crystal, space group, system, theory, remark, result, observed
trigonal STeW, "P3̄m1, No. 164", -0.75% (0001) biaxial strain, DFT (LDA), -, "theoretical direct gap E_g,dir 1.513 eV", -
2H-tungsten diselenide, -, "uniaxial ε_[11̄00] = +1.6%, ε_⊥ = 0", DFT (r2SCAN), -, "theoretical direct gap E_g,dir 1.589 eV", "unstrained WSe2 (P63/mmc): smallest direct gap 1.69 eV (0 K, reflectance of the A exciton)"
rhombohedral Al₂AsP, "R3m, No. 160", -, DFT-PBEsol, -, cell volume per atom 21.7 Å3/atom, -
rhombohedral hafnium titanate (HfTiO₄), "R3̄m, No. 166", -, DFT-PBE, -, hole eff. mass (directional harmonic avg.) 0.635 m₀, -
orthorhombic GaInSe₂, "I222, No. 23", +3.6% (001) biaxial strain, DFT (r2SCAN), -, cell volume per atom 27.3 Å3/atom, -
Sn3S5Se, P3m1, -, PBE0@PBE, -, "theoretical direct gap E_g,dir 2.661 eV", -
hcp aluminum, -, -, LDA (VWN), -, theoretical band gap 0.00 eV, "Al (phase not stated): band gap 0 eV (a metal, no gap)"
monoclinic O₆Si₂Ti, "C2, No. 5", -1.6% (001) biaxial strain, DFT-PBEsol, -, cell volume per atom 14.2 Å3/atom, -
monoclinic CK₄O₆Si, "C2, No. 5", 8 GPa, HSEsol, -, theoretical band gap 4.78 eV, -
monoclinic Ge₇Si, "Cm, No. 8", -1% (010) biaxial strain, DFT-PBE, -, cell volume per atom 23.1 Å3/atom, -
SeSnTe, -, two-dimensional structure, DFT (r2SCAN), -, min. optical phonon freq. at Γ (imag. as negative) -53.85 cm⁻¹, -
hexagonal In₃Mg₃Y₂, "P6̄m2, No. 187", -, DFT-PBE, -, density of states within about 0.2 eV of the Fermi energy 0.647 states/eV per atom, -
spinel Ge₂N₄Si, -, -, MACE-MPA-0 (machine-learned potential), -, cell volume per atom 9.6 Å3/atom, -
antiperovskite CCo₃Zn, -, -, DFT (r2SCAN), doubtful, G_VRH 75.44 GPa; E_Hill 198.0 GPa; C11 344.0 GPa; C12 91.29 GPa; C44 52.70 GPa; Hill-averaged Poisson ratio 0.312, -
In3GaP4, R3m, -2.4% biaxial strain in the (0001) plane, DFT-PBEsol, -, cell volume per atom 23.2 Å3/atom, -
monoclinic Al₃InP₄, "Pm, No. 6", 1.5 GPa, HSE06@PBE, -, theoretical band gap 2.25 eV, -